We ran LDA on GeSnSTe in P4/mmm (external pressure of 3 GPa) and found that its mean atomic volume is 23.5 Å^3/atom.
When Fe3SSe2 in P3m1 is calculated with SevenNet-l3i5 (machine-learned potential), the mean atomic volume is 17.4 Å^3/atom.
When BCT-zinc oxide (-1.5% uniaxial strain parallel to [100]) is calculated with PBEsol, the mean atomic volume is 12.4 Å^3/atom. Experiment gives unstrained ZnO (P63mc) a volume of 11.90 Å³/atom (298 K, diffraction).
We ran PET-OMAD-S (machine-learned potential) on Sr2Hg4CdAl in R-3m and found that its mean atomic volume is 24.4 Å^3/atom.